Simulation summary

Crystal; Symmetry; Case; Theory; Remark; Result; experiment
ScYIr4; F-43m; -; DFT-HSE06; -; calculated band gap 0.00 eV; -
MnPd2In; Fm-3m; +1.5% biaxial strain in the (001) plane, other dimensions held; DFT-PBEsol; -; lowest optical phonon at the zone centre (negative if imaginary) 107.2 cm⁻¹; -
ZrNi2Hg3; P6/mmm; -; DFT (LDA); -; volume 17.7 Å³ per atom; -
ordered Cs0.5Rb0.5PF4; C2; -; SevenNet-l3i5+D3(BJ) (machine-learned potential); -; formation energy -2.58 eV per atom; -
PbSn; R-3m; under uniaxial strain of -3% in the [1-100] direction; DFT-PBEsol; -; lowest optical phonon at the zone centre (negative if imaginary) 18.39 cm⁻¹; -
HfSi4C3Ge2; Cm; -; DFT-r2SCAN; -; volume 14.7 Å³ per atom; -
BaAlGaB2O7; R3; -; DFT (LDA); doubtful: it includes the strain energy of another functional's geometry; formation energy -2.87 eV per atom; -
Hf2Co; P-3m1; -; DFT-PBEsol; doubtful: the cell is unstable against strain in DFT; "elastic constant C11 85.30 GPa; elastic constant C12 226.2 GPa; elastic constant C13 116.9 GPa; elastic constant C33 145.9 GPa; elastic constant C44 22.66 GPa"; -
PdNiGe; P4/nmm; -0.5% uniaxial strain along [001]; SevenNet-l3i5 (machine-learned potential); -; "energy relative to the unstrained cell 0.149 meV/atom; uniaxial stress, positive in tension -0.702 GPa"; -
Nb4N2PAs; P-6m2; -; MACE-MPA-0 (machine-learned potential); -; "elastic constant C44 149.1 GPa; Poisson's ratio (Hill average) 0.335; longitudinal speed of sound in a polycrystal 7.244 km/s; transverse speed of sound in a polycrystal 3.610 km/s; elastic Debye temperature 506.3 K"; -
potassium hydrosulfide; P21/m; -; BEEF-vdW; -; lowest optical phonon at the zone centre (negative if imaginary) 58.65 cm⁻¹; -
MgZr3N; Pmmm; biaxially strained by -2.4% in the (100) plane; DFT-r2SCAN; -; "lattice constant a 3.369 Å; lattice constant b 4.320 Å; lattice constant c 6.335 Å; density 5.620 g/cm³; mean distance to the nearest neighbour 2.400 Å; shortest distance from Zr to its first shell of neighbours 2.160 Å"; -
BaSiN2; I-42d; biaxially strained by +0.8% in the (110) plane; DFT-PBEsol; -; volume 14.3 Å³ per atom; unstrained BaSiN2 (Cmce): volume 15.09 Å³/atom (150 K, diffraction)
zinc-blende aluminum antimonide; -; ε_biax = -3.6% in the (001) plane, all other strains zero; rSCAN; -; calculated smallest direct gap 2.510 eV; unstrained AlSb (F-43m): smallest direct gap 2.22 eV (300 K)
bismuth niobate; C2/c; biaxially strained by -2% in the (001) plane; MACE-MPA-0 (machine-learned potential); -; lowest optical phonon at the zone centre (negative if imaginary) 77.70 cm⁻¹; -
Pb4SnSe2Te3; R3m; ε_biax = -4.5% in the (0001) plane, all other strains zero; DFT-r2SCAN; -; "energy relative to the unstrained cell 46.01 meV/atom; mean in-plane stress, positive in tension -5.564 GPa"; -
ordered Si0.5Ge0.125Sn0.375; Cm; under uniaxial strain of -1% in the [100] direction; PBEsol+SOC; -; calculated band gap 0.00 eV; -
TiSTe; P-6m2; -; DFT-HSE06; -; magnetic moment 0.02 μB per atom; -
tetragonal silver gallium sulfide; -; under uniaxial strain of +1.5% in the [001] direction; r²SCAN+D3(BJ); -; calculated smallest direct gap 1.595 eV; unstrained AgGaS2 (I-42d): band gap 2.75 eV (298 K)
MoTaNbC3; P-3m1; -; DFT-r2SCAN; -; volume 10.9 Å³ per atom; -
Cd2Mg5O7; R3m; -; DFT-PBEsol; doubtful; static dielectric constant 7.4; -
ordered Sn0.125Ge0.25Si0.625; Pmm2; ε_biax = -3.6% in the (100) plane, all other strains zero; GFN1-xTB (tight binding); without LO-TO splitting; highest zone-center phonon 536 cm⁻¹; -
rubidium auride; Fm-3m; same cell size and shape as CsAu; WC; -; calculated smallest direct gap 2.472 eV; -
V10CuAg; C2/m; -; DFT-r2SCAN; -; "density 7.018 g/cm³; mean distance to the nearest neighbour 2.477 Å; lattice constant a 8.762 Å; lattice constant b 6.051 Å; lattice constant c 6.459 Å; β of the conventional cell 109.8 °"; -
Sc2AgC; R-3m; -; DFT-PBEsol; -; "elastic constant C13 75.66 GPa; elastic constant C33 111.8 GPa; elastic constant C44 42.20 GPa; Drude plasma energy (mean over directions) 3.774 eV; Drude plasma energy (in the basal plane) 4.101 eV; Drude plasma energy (along c) 3.014 eV"; -
MgLiCuSnS4; I-4; -; DFT-HSE06; -; "highest zone-centre vibration of the computed cell 374.7 cm⁻¹; energy of mixing from MgCu2SnS4 and MgLi2SnS4 in the I-42m structure 1.133 meV/atom"; -
Hf2V2CN3; Cmmm; -; PET-OMat-S (machine-learned potential); without LO-TO splitting; highest zone-center phonon 719 cm⁻¹; -
HfTa3Si2; Fmm2; -; DFT (LDA); -; density of states within about 0.4 eV of the Fermi level 0.559 states/eV per atom; -
Ta4MoPd; P4/mmm; -; DFT-r2SCAN; -; "density of states within about 0.2 eV of the Fermi level 0.859 states/eV per atom; Drude plasma energy (mean over directions) 4.763 eV; Drude plasma energy (in the basal plane) 5.014 eV; Drude plasma energy (along c) 4.214 eV; resistivity times mean free path, ρλ (mean over directions) 10.20 10⁻¹⁶ Ω m²; resistivity times mean free path, ρλ (in the basal plane) 9.538 10⁻¹⁶ Ω m²"; -
TaV3CN3; P4mm; -; PET-OMat-S (machine-learned potential); -; formation energy -0.88 eV per atom; -
BiScS3; P21/m; on the lattice of BiInS3; DFT-HSE06; -; calculated band gap 2.33 eV; -
calcium titanate-type magnesium aluminate; -; under uniaxial strain of +0.75% in the [100] direction; PET-OMAD-S (machine-learned potential); -; "energy relative to the unstrained cell 0.666 meV/atom; uniaxial stress, positive in tension 3.294 GPa"; -